Bi2P4O13 (C2/c) by HSE → calculated energy band gap 6.33 eV
C13H12N2O3 (P-1) by r2SCAN+rVV10 → calculated energy band gap 3.15 eV
ReEuH₉ (P6₃/mmc, hexagonal) by HSE → calculated energy band gap 2.45 eV
AlInMo₄C₂ (P-6m2, hexagonal) by r²SCAN → calculated energy band gap 0.00 eV
SnAgY₃Se₇ (P6₃, hexagonal) by r²SCAN → calculated energy band gap 1.48 eV
CaB₂S₄ (R-3, rhombohedral) by HSE → calculated energy band gap 3.82 eV
Zr₂CuLi₃S₆ (C2/m, monoclinic) by r²SCAN → calculated energy band gap 0.64 eV
LaNiAs (P63/mmc) by HSE → calculated energy band gap 0.00 eV
NiCu₆GeS₈ (F-43m, cubic) by HSE → calculated energy band gap 0.00 eV
Sn₂Pt₃PdLa₂ (P3m1, trigonal) by HSE → calculated energy band gap 0.00 eV
Mg14ZnNiO16 (P4/mmm) by r2SCAN+U → calculated energy band gap 4.16 eV
Ba2Fe2O5 (Imma) by HSE → calculated energy band gap 3.17 eV
Sr2CdWO6 (P21/c) by GW (G0W0 from r2SCAN) → calculated energy band gap 5.17 eV
PdRhNb₆ (I4/mmm, tetragonal) by r²SCAN → calculated energy band gap 0.00 eV
PdHgKCl₆ (C2, monoclinic) by HSE → calculated energy band gap 2.07 eV
CeFr₂F₆ (P-3m1, trigonal) by r2SCAN+U → calculated energy band gap 3.64 eV
Ca2FeO4 (I4/mmm) by HSE → calculated energy band gap 0.00 eV
Ba2CeThN4 (P2/m) by HSE → calculated energy band gap 0.94 eV
GaZnSr₆ (I4/mmm, tetragonal) by r²SCAN → calculated energy band gap 0.00 eV
C₁₇H₁₄ClNO₅ (P-1, triclinic) by r2SCAN+rVV10 → calculated energy band gap 2.31 eV
Ga₅AgTe₈ (C2, monoclinic) by HSE → calculated energy band gap 0.73 eV
zinc metagermanate ilmenite by GW (G0W0 from r2SCAN) → calculated energy band gap 4.97 eV
LaAg5Se4 (Immm) by HSE → calculated energy band gap 0.43 eV
C₄H₁₂Cl₄FeN (Pma2, orthorhombic) by HSE → calculated energy band gap 3.79 eV
BaSr4Ti5O15 (P4/mmm) by HSE → calculated energy band gap 3.29 eV; vs experimental value: Ba0.2Sr0.8TiO3 (alloy, Pm-3m): smallest direct gap 3.63 eV (film, optical transmission)
Pt₉Fe₂Mn (P4/mmm, tetragonal) by r²SCAN → calculated energy band gap 0.00 eV
RbCsBrCl (F-43m, cubic) by HSE → calculated energy band gap 6.04 eV
In₄HgTe₃ (Pmn2₁, orthorhombic) by HSE → calculated energy band gap 0.00 eV
Pd₂HgRb₃F₉ (P-3m1, trigonal) by r²SCAN → calculated energy band gap 1.57 eV
CuAsSe (P-3m1) by HSE → calculated energy band gap 0.00 eV
C₂₂H₁₃BrO₃ (P-1, triclinic) by HSE → calculated energy band gap 2.46 eV
AlMnPb₂S₅ (Cmc2₁, orthorhombic) by r²SCAN → calculated energy band gap 0.24 eV